First-principles data

InAl₅AsSb₅ (P3m1)
functional: PET-OMat-S+D3(BJ) (machine-learned potential)
elastic stiffness c44: 24.20 GPa
polycrystalline Poisson's ratio ν (Hill average): 0.281
empirical Vickers hardness estimate: 4.163 GPa
polycrystalline P-wave velocity: 4.509 km s⁻¹
speed of sound (shear waves, polycrystal): 2.488 km s⁻¹
Debye temperature (elastic): 268.7 K

La₃InS (Pm3̄m)
functional: r²SCAN
theoretical density: 5.594 g/cc
average nearest-neighbor distance: 2.983 angstrom
unit cell dimension a: 5.510 angstrom
⟨d⟩ from the In site to its 12 NNs: 3.896 angstrom

AgInSn (P42/mmc)
functional: PET-MAD-S 1.6 (machine-learned potential)
cell volume per atom: 24.8 Å3/atom

Cu4Zr2Se3S3 (Cm)
functional: PET-OMAD-S+D3(BJ) (machine-learned potential)
bulk modulus: 63 GPa

B2 TiCo (Pm-3m), +3% biaxial strain in the (110) plane
functional: PET-OMat-S (machine-learned potential)
minimum optical phonon frequency ω_min at the Γ point (imaginary modes negative): 189.2 cm-1

Cs₂PdC₂ (P3̄m1)
functional: r²SCAN
cell volume per atom: 29.6 Å3/atom
observed: volume 29.02 Å³/atom (diffraction)

cubic lutetium dihydride, +4.5% shear, axes [001] and [110]
functional: HISS
computed bandgap energy: 0.00 eV
observed: unstrained LuH2 (Fm-3m): band gap 0 eV (a metal, no gap)

Hg₄SSe₂Te (P3m1)
functional: PET-OMat-S (machine-learned potential)
cell volume per atom: 31.4 Å3/atom

WPtS₂Se₂ (C2/m)
functional: r²SCAN
density of states within about 0.2 eV of the Fermi energy: 0.427 states/eV per atom

TaTi₂W₃ (P4/mmm)
functional: vdW-DF2
density of states within about 0.2 eV of the Fermi energy: 1.471 states/eV per atom

Cs₄AuCuAs₂ (C2/m), under 2 GPa
functional: r²SCAN
minimum optical phonon frequency ω_min at the Γ point (imaginary modes negative): 42.05 cm-1

In5P3As2 (Cm), at 2 GPa
functional: PBEsol
computed bandgap energy: 0.30 eV
observed: In5P3As2 (alloy, F-43m): band gap 0.93 eV (film, 4 K, photoluminescence)

TaWSiC₃ (P3m1)
functional: PET-OMat-S (machine-learned potential)
isotropic shear modulus μ (Hill approximation): 63.00 GPa
modulus of elasticity (Hill average): 171.7 GPa
elastic stiffness c11: 308.0 GPa
elastic stiffness c12: 139.3 GPa
elastic stiffness c13: 143.6 GPa
elastic stiffness c33: 421.3 GPa

Lu2Ti2O7 (C2/m), -1.5% uniaxial strain along [001]
functional: PBEsol
strain-induced change in total energy: 1.213 meV per atom
applied uniaxial stress (σ > 0 for tension): -1.823 GPa

Cd₂Mg₃S₂Te₃ (R3m), (0001) in-plane biaxial strain of +1%
functional: PET-MAD-S 1.6 (machine-learned potential)
strain-induced change in total energy: 1.355 meV per atom
⟨σ∥⟩ (tension positive): 0.734 GPa

HfTa₃Rh₄ (Cm)
functional: PBEsol
polycrystalline P-wave velocity: 4.576 km s⁻¹
speed of sound (shear waves, polycrystal): 2.095 km s⁻¹
Debye temperature (elastic): 279.5 K

quartz-type germanium dioxide, +3% biaxial strain parallel to (0001), zero out-of-plane strain
functional: SG4
remark: without LO-TO splitting
highest optical phonon frequency at Γ: 914 cm-1
observed: unstrained GeO2 (P3121): highest zone-centre phonon 960 cm⁻¹ (Raman)

LiBrF₄ (I4̄)
functional: r²SCAN
average ε∞: 2.287
isotropically averaged refractive index n(λ → ∞): 1.512
ne − no: -0.270

Al₅BN₆ (P31m)
functional: PET-OMat-S+D3(BJ) (machine-learned potential)
cell volume per atom: 9.6 Å3/atom

SrAl2O4 (Pnma)
functional: rigid-ion Morse (force field)
minimum optical phonon frequency ω_min at the Γ point (imaginary modes negative): -46.06 cm-1

Ti₂Cr (Cmcm)
functional: vdW-DF3-opt1
density of states within about 0.2 eV of the Fermi energy: 1.416 states/eV per atom

Pb₅S₄Te (C2/m)
functional: PBEsol
remark: doubtful: the gap is so narrow that the bands may be inverted
electron effective mass m*: 0.12 m0

wurtzite indium nitride (P6₃mc), +3.6% shear, axes [11̄00] and [112̄0]
functional: MS2
computed bandgap energy: 0.00 eV
observed: unstrained InN (P63mc): band gap 0.7 eV (approximate)

LaZnAs (Cmcm)
functional: r²SCAN
cell volume per atom: 22.5 Å3/atom